Mn2BiTe (space group P-6m2); HSE12; maximum site-projected spin moment: 4.307 Bohr magnetons
CaCs2Se2 (space group C2/c), substitutional As impurity at the Se site, 1/12 substitution; PBEsol (remark: doubtful: two programs disagree under PBEsol); maximum site-projected spin moment: 0.522 Bohr magnetons
NiPd6Co2 (space group Fmmm), (001) slab, 11.4-Å-thick slab; HSE06 (remark: doubtful: the cells may be in different spin or electronic states, so their differences needn't come from the stated change); maximum site-projected spin moment: 2.507 Bohr magnetons
CrI3 (space group R-3); rVV10; maximum site-projected spin moment: 2.978 Bohr magnetons; magnetocrystalline anisotropy energy (positive for an easy axis): 0.090 meV/atom; magneto-crystalline anisotropy energy (MAE) per volume (positive values favour an easy axis): 0.420 MJ/m³; μ_orb of the most magnetic element: 0.076 Bohr magnetons; vs measured: ordered moment = 3 μB (for Cr, 4 K, neutron powder diffraction); CrI3 (P3112): magnetic anisotropy constant = 0.31 MJ/m³ (1.5 K, K1)